With RPBE, we obtain for orthorhombic Sn₈AuPd in C222 (strained +2.25% in shear between [001] and [100]) (remark: doubtful) a density of states within about 0.2 eV of the Fermi level of 0.433 states/eV per atom.

With MACE-MPA-0 (machine-learned potential), we obtain for orthorhombic SnCoAg₂ in Pmm2 a shear modulus (Hill average) of 25.10 GPa, a Young's modulus (Hill average) of 69.03 GPa, a Poisson's ratio (Hill average) of 0.375, a longitudinal speed of sound in a polycrystal of 3.621 km/s, a transverse speed of sound in a polycrystal of 1.617 km/s and an elastic Debye temperature of 211.2 K.

Calculations on B2 ZnEr in Pm3̄m (under uniaxial strain of +2% in the [110] direction, other dimensions fixed) with DFT-PBE yield a net magnetic moment of 1.19 μB/atom.

Calculations on monoclinic WNbSi₄ in C2/m ((001) biaxial strain, ε = -2%) with DFT-r2SCAN yield a longest distance from Si to its first shell of neighbours of 2.708 Å and a strain normal to the (001) plane of 1.387 %.

Calculations on rocksalt lanthanum phosphide with DFT-r2SCAN yield a volume of 27.9 Å³/atom. Measurements on it find a volume of 27.18 Å³/atom (diffraction).

With PET-MAD-S 1.6 (machine-learned potential), we obtain for tetragonal GeSi₇ in I4̄2m (same cell size and shape as SnSi₇) a bulk modulus of 66 GPa.

Calculations on tetragonal tantala in I4/mmm (under 6 GPa pressure) with DFT-PBEsol yield a change in volume of -3.787 %.

Calculations on monoclinic Ti₂W₂SeSTe₆ in Pm (+1.5% biaxial (001) strain at constant perpendicular cell length) with DFT-PBEsol yield a density of states within about 0.4 eV of the Fermi level of 0.439 states/eV per atom.

With PET-OMAD-S+D3(BJ) (machine-learned potential), we obtain for rhombohedral AlGaP₂ in R3m a volume of 19.8 Å³/atom.

With MACE-MPA-0 (machine-learned potential), we obtain for orthorhombic Cd₄MgTe₅ in Imm2 (+3.6% biaxial (010) strain at constant perpendicular cell length) an energy relative to the unstrained cell of 21.32 meV/atom and a mean in-plane stress, positive in tension of 2.475 GPa.

With DFT-r2SCAN, we obtain for orthorhombic AlInZnO₄ in Imma (under uniaxial strain of -4.5% in the [010] direction, other dimensions fixed) (remark: doubtful) a hole mass (harmonic mean over directions) of 1.371 m_e and an energy relative to the unstrained cell of 21.75 meV/atom.

With DFT-PBEsol, we obtain for BaSnO3 in Imma a computed smallest direct gap of 0.839 eV. In experiments on BaSnO3 (Pm-3m), the smallest direct gap is 3.5 eV (single crystal, onset of direct absorption, approximate, ellipsometry).

With HSE06@PBE, we obtain for monoclinic ZnHgS₂ in Cm a computed band gap of 1.45 eV.

Calculations on tetragonal lanthanum oxychloride in P4/nmm with SevenNet-0 (machine-learned potential) yield a formation energy of -3.24 eV/atom. Experimentally, LaOCl (P4/nmm) has a formation enthalpy of -1014 kJ/mol (powder, average of published experimental values).

Calculations on monoclinic WTiN in Cm ((001) biaxial strain, ε = -0.75%) with PET-OMAD-S (machine-learned potential) yield a volume of 11.8 Å³/atom.

Calculations on rhombohedral SnNb₃Zr₃Sb in R3 with DFT-r2SCAN yield a density of states within about 0.2 eV of the Fermi level of 1.232 states/eV per atom.

Calculations on Cs4ZrGeCl12 in R-3m with DFT-PBEsol yield a static dielectric constant of 6.4.

With MACE-MPA-0 (machine-learned potential), we obtain for orthorhombic AlGaNP in Pmm2 ((010) biaxial strain, ε = -1%) a volume of 15.2 Å³/atom.

Calculations on monoclinic SnIn₂Cd₃O₈ in Cm (+1.6% biaxial (010) strain at constant perpendicular cell length) with DFT-PBEsol yield a mean distance to the nearest neighbour of 2.128 Å, a shortest distance from Cd to its first shell of neighbours of 2.151 Å and a longest distance from Cd to its first shell of neighbours of 2.320 Å.

With WC, we obtain for trigonal ZnMgSSe in P3m1 a computed band gap of 1.58 eV.

Calculations on an isolated sheet of Pt₄SeS₇ (+0.5% in-plane biaxial strain) with DFT-PBE (remark: doubtful) yield an electron affinity of 4.73 eV.

With DFT-r2SCAN, we obtain for trigonal Zn₂SnMgO₄ in P3m1 a mean electron effective mass of 0.49 m_e.

With MACE-MPA-0 (machine-learned potential), we obtain for tetragonal TiPrO₂S in P4/mmm (remark: not the ground state) a volume of 15.1 Å³/atom.

With DFT-PBEsol, we obtain for GeSi5N8 in Pm (+2.25% biaxial strain in the (001) plane) a lattice constant a of 7.851 Å, a lattice constant b of 3.005 Å, a lattice constant c of 7.647 Å, a density of 3.483 g/cm³, a mean distance to the nearest neighbour of 1.751 Å and a shortest distance from N to its first shell of neighbours of 1.722 Å.